First-principles data

[PET-OMat-S (machine-learned potential)] ZnTa2O6 (C2/m): volume = 12.7 Å³/atom [experimental value: ZnTa2O6 (Pbcn): volume = 11.32 Å³/atom (diffraction)]
[PBEsol] YCuO3 (Pnma): volume = 11.1 Å³/atom
[rVV10] Cu2CrS4 (I-42m): volume = 19.9 Å³/atom
[PET-OMAD-S (machine-learned potential)] MgCd5S2Se4 (Cm): volume = 26.6 Å³/atom